Simulation summary

According to MACE-MPA-0 (machine-learned potential), Hf$_{2}$ZrO (space group Cc) (+1% equibiaxial strain in (001)) has a volume of 17.7 Å3/atom.
According to r2SCAN, HfZrGe$_{2}$O$_{8}$ (space group P$\bar{4}$2m) has a volume of 10.6 Å3/atom.
At the MACE-MPA-0 (machine-learned potential) level, UCu2Si2 (space group P4/nmm) shows a volume of 15.8 Å3/atom. In the lab, UCu2Si2 (I4/mmm) shows a volume of 15.75 Å³/atom (diffraction).
According to LDA, SbI$_{3}$Cl$_{8}$ (space group P$\bar{1}$) has a volume of 28.5 Å3/atom. Measurements on SbI3Cl8 (P-1) find a volume of 31.29 Å³/atom (diffraction).
At the MEAM (force field) level, SiC (space group P$\bar{4}$m2) (-1% equibiaxial strain in (001)) shows a volume of 10.2 Å3/atom. Experiment gives unstrained SiC (R3m) a volume of 10.36 Å³/atom (diffraction).
According to MACE-MPA-0 (machine-learned potential), TiNiAl6 (space group C2/m) (C2/m order with 83% unlike pairs) has a volume of 14.9 Å3/atom.
According to HSE06, SiGe$_{4}$ (space group R$\bar{3}$m) has a volume of 22.2 Å3/atom.
According to r2SCAN, WAl$_{2}$ (space group P6$_{4}$22) has a volume of 15.2 Å3/atom.
At the Stillinger-Weber (force field) level, HgZnSeTe (space group Cc) shows a volume of 28.0 Å3/atom.
According to SevenNet-l3i5 (machine-learned potential), Be$_{2}$HgSSe$_{2}$ (space group Cmc2$_{1}$) has a volume of 19.9 Å3/atom.
According to SevenNet-0 (machine-learned potential), LuCuO$_{3}$ (space group Pm$\bar{3}$m) has a volume of 10.5 Å3/atom.
At the r2SCAN-L level, Mn$_{3}$Al (space group P4/mmm) shows a volume of 11.2 Å3/atom.
At the r2SCAN level, MnCo$_{2}$Pb (space group Fm$\bar{3}$m) (-0.75% uniaxial deformation along [001]) shows a volume of 14.0 Å3/atom.
According to rVV10, C$_{4}$H$_{5}$N$_{3}$O$_{5}$ (space group P$\bar{1}$) (-0.75% equibiaxial strain in (001)) has a volume of 9.4 Å3/atom. In experiments on unstrained C4H5N3O5 (P-1), the volume is 9.84 Å³/atom (170 K, diffraction).
According to r2SCAN, Na$_{3}$Sc$_{3}$Ga$_{2}$N$_{6}$ (space group P$\bar{6}$) (-0.8% equibiaxial strain in (0001)) has a volume of 13.2 Å3/atom.
At the r2SCAN level, Pt$_{4}$CuAl$_{5}$ (space group P4/mmm) shows a volume of 14.2 Å3/atom.
According to r2SCAN, BaSrRhSn (space group R3m) has a volume of 39.8 Å3/atom.
According to HSE06, Sr$_{2}$MgH$_{6}$ (space group P$\bar{3}$m1) (+1% uniaxial deformation along [11$\bar{2}$0]) has a volume of 12.1 Å3/atom.
At the r2SCAN+rVV10 level, TiMo$_{2}$ (space group P6$_{3}$/mmc) shows a volume of 16.7 Å3/atom.
At the HSE06 level, Mg6SeS2Te3 (space group P31m) (-0.5% biaxial strain in the (0001) plane) shows a volume of 28.2 Å3/atom.
At the r2SCAN level, NaBaVF$_{6}$ (space group P312) (-0.5% equibiaxial strain in (0001)) shows a volume of 16.2 Å3/atom.
According to r2SCAN, Sc2PdGa2 (space group P4/mbm) has a volume of 18.0 Å3/atom.
At the HSE06 level, Au$_{7}$In$_{2}$Ga$_{2}$ (space group C2/m) shows a volume of 20.0 Å3/atom.
According to HSE06, chalcopyrite AgAlSe2 (space group I-42d) has a volume of 24.7 Å3/atom. In the lab, it shows a volume of 23.83 Å³/atom (diffraction).